First-principles data

When cubic InAuK2Br6 [Fm-3m] is calculated with PBE, the lowest optical-branch frequency at the BZ center (negative for an imaginary mode) is -33.16 cm-1.

When rhombohedral Al2O3 [R-3] (-4.5% (0001) biaxial strain) is calculated with SevenNet-0 (machine-learned potential), the atomic volume is 8.5 Å^3/atom. In the lab, unstrained Al2O3 (R-3c) shows a volume of 8.47 Å³/atom (diffraction).

When tetragonal MoGeSi [I4mm] is calculated with LDA, the D(E) averaged from about 0.2 eV below to about 0.2 eV above E_F is 0.153 states/eV per atom and the average v_F is 4.211 10⁵ m/s.

When Ga2AlB3N6 [R3] (at 3 GPa) is calculated with rev-vdW-DF2, the unit-cell parameter a is 4.902 Å, the c is 18.25 Å, the crystallographic density D_x is 3.711 g cm⁻³, the mean distance to the closest neighbouring atom is 1.559 Å, the minimum first-shell coordination distance d_min of Ga is 1.780 Å and the longest center-to-vertex distance in the Ga coordination polyhedron is 1.781 Å.

We ran HSE06@PBE on a two-dimensional structure of GeSb2Te4 (uniaxial strain of +0.5% in the sheet plane, transverse to the shortest primitive vector) and found that its calculated band-gap energy is 0.63 eV.

When HfTa2ZrSi4 [Pmm2] (-1% biaxial strain in the (001) plane) is calculated with r2SCAN, the longest center-to-vertex distance in the Si coordination polyhedron is 3.076 Å and the lattice strain Δd/d_0 of the (001) planes is 1.620 %.

When tetragonal NiSe [P42/mmc] (ε_[001] = -1.5%, uniaxial) is calculated with r²SCAN+SOC (remark: doubtful: the average over energy may be far from the value at the Fermi level itself, and can even change the other way), the D(E) averaged from about 0.2 eV below to about 0.2 eV above E_F is 0.328 states/eV per atom.

When AuCuMn2Sb2 [Cm] is calculated with PBE, the atomic volume is 20.6 Å^3/atom.

When anatase-type SnO2 [I41/amd] is calculated with PBEsol, the atomic volume is 13.7 Å^3/atom. As measured, SnO2 (P42/mnm) has a volume of 11.92 Å³/atom (diffraction).

We ran PBEsol on tetragonal Zn4CI4 [I4/mmm] and found that its atomic volume is 21.7 Å^3/atom.

We ran MACE-MPA-0 (machine-learned potential) on orthorhombic Sn2SiGeS8 [Imm2] and found that its atomic volume is 22.0 Å^3/atom.

We ran PBEsol on In6WO12 [R-3] (+2% uniaxial strain along [11-20]) and found that its ΔE vs. the undeformed cell is 2.046 meV atom⁻¹ and its tension-positive uniaxial stress is 2.934 GPa.

We ran vdW-DF2 on trigonal Bi3Ca6Br2Cl [P31m] and found that its atomic volume is 38.7 Å^3/atom.

When cubic Ni3S4 [Fd-3m] (-0.8% (001) biaxial strain) is calculated with PBEsol, the D(E) averaged from about 0.4 eV below to about 0.4 eV above E_F is 0.573 states/eV per atom, the ΔE vs. the undeformed cell is 1.296 meV atom⁻¹ and the mean in-plane normal stress in the tension-positive convention is -1.682 GPa.

When monoclinic Ge2Si [C2/m] (+1% (001) biaxial strain) is calculated with AM05, the atomic volume is 22.4 Å^3/atom.

When tetragonal TeBr2 [P42/mnm] (using the TeI2 cell parameters) is calculated with r²SCAN+D3(BJ), the hole conductivity effective mass (directional harmonic mean) is 1.496 mₑ.

We ran HSE06@PBE on cubic TlCsF3 [Fm-3m] (+1% (001) biaxial strain) and found that its calculated minimum direct energy gap is 3.410 eV.

When orthorhombic Cd2SeTe [Pmn21] is calculated with r2SCAN, the unit-cell parameter a is 4.487 Å, the unit-cell parameter b is 7.773 Å, the c is 7.331 Å, the crystallographic density D_x is 5.603 g cm⁻³, the mean distance to the closest neighbouring atom is 2.702 Å and the minimum first-shell coordination distance d_min of Te is 2.810 Å.

We ran MACE-MPA-0 (machine-learned potential) on rhombohedral Nb3Ti2N5 [R-3m] and found that its bulk elastic modulus is 293 GPa.

We ran PBEsol on Sr2ZrTiO6 [I4/m] (-3% biaxial strain in the (110) plane) (remark: doubtful) and found that its hole conductivity effective mass (directional harmonic mean) is 2.146 mₑ.

We ran PBE on TiNbCo4Al2 [P-4m2] (+0.5% biaxial strain in the (001) plane) and found that its unit-cell parameter a is 3.582 Å, its c is 8.065 Å, its crystallographic density D_x is 6.907 g cm⁻³, its mean distance to the closest neighbouring atom is 2.533 Å, its minimum first-shell coordination distance d_min of Co is 2.533 Å and its longest center-to-vertex distance in the Co coordination polyhedron is 2.730 Å.

When Hf3Si3N8 [Imm2] is calculated with PBE, the atomic volume is 11.7 Å^3/atom.

We ran PBEsol on cubic GaMo4Se8 [F-43m] (+2.4% equibiaxial strain in (110), other strain components zero) and found that its mean distance to the closest neighbouring atom is 2.458 Å, its minimum first-shell coordination distance d_min of Mo is 2.455 Å and its longest center-to-vertex distance in the Mo coordination polyhedron is 2.960 Å.

When tetragonal ZrGeO4 [P4/nbm] is calculated with PBEsol, the calculated band-gap energy is 3.57 eV.